Calculated properties

r2SCAN meta-GGA run on tetragonal In₂Zr₂Mg (P4/mbm) finished: quadrupole coupling size (Zr) = 26.7 MHz, highest NQR line (Zr) = 7.66 MHz, field gradient Vzz (In) = -4.69 ×10²¹ V/m², field gradient's asymmetry (In) = 0.42, quadrupole coupling size (In) = 87.6 MHz, highest NQR line (In) = 14.4 MHz
r2SCAN meta-GGA run on tetragonal Al₃Ga₄Ba (P4/mmm) finished: quadrupole coupling size (Ga) = 20.3 MHz, highest NQR line (Ga) = 10.1 MHz
r2SCAN+rVV10 shifted to the HSE06 gap run on PdReCl6 (C2/m) finished: refractive index at long wavelengths = 2.19, electronic permittivity = 4.79, refractive index at 589 nm = 2.24, birefringence at long wavelengths = 0.098, birefringence at 589 nm = 0.497, onset of direct absorption at 1 per μm = 1.93 eV
r2SCAN meta-GGA run on monoclinic FeMnSc₂Si₂C (Cm) finished: elastic constant (C11) = 219 GPa, elastic constant (C12) = 83.8 GPa, elastic constant (C13) = 48.3 GPa, elastic constant (C22) = 203 GPa, elastic constant (C23) = 109 GPa, elastic constant (C33) = 218 GPa
r2SCAN meta-GGA run on nitratine (sodium nitrate) finished: quadrupole coupling size (N) = 0.099 MHz, highest NQR line (N) = 0.074 MHz, field gradient Vzz (O) = 21.8 ×10²¹ V/m², field gradient's asymmetry (O) = 0.85, quadrupole coupling size (O) = 13.5 MHz, highest NQR line (O) = 3.66 MHz; vs experiment: field gradient asymmetry = 0.8 (for O, by NMR), quadrupole coupling = 12.5 MHz (for O, for ¹⁷O, by NMR)
r2SCAN meta-GGA run on orthorhombic CdAu₃Mg₂Y₃ (Amm2) finished: mean Bader basin volume (Y) = 16.8 Å³, mean Bader basin volume (Mg) = 7.5 Å³, mean Bader basin volume (Au) = 37.7 Å³, mean Bader basin volume (Cd) = 24.4 Å³
r2SCAN meta-GGA run on orthorhombic In₅Pd₄La₂ (Fmmm) finished: states at the Fermi level = 0.38 per eV per atom
r2SCAN+rVV10 run on orthorhombic NiLaBaS₃ (Cmcm) finished: calculated band gap = 0.5 eV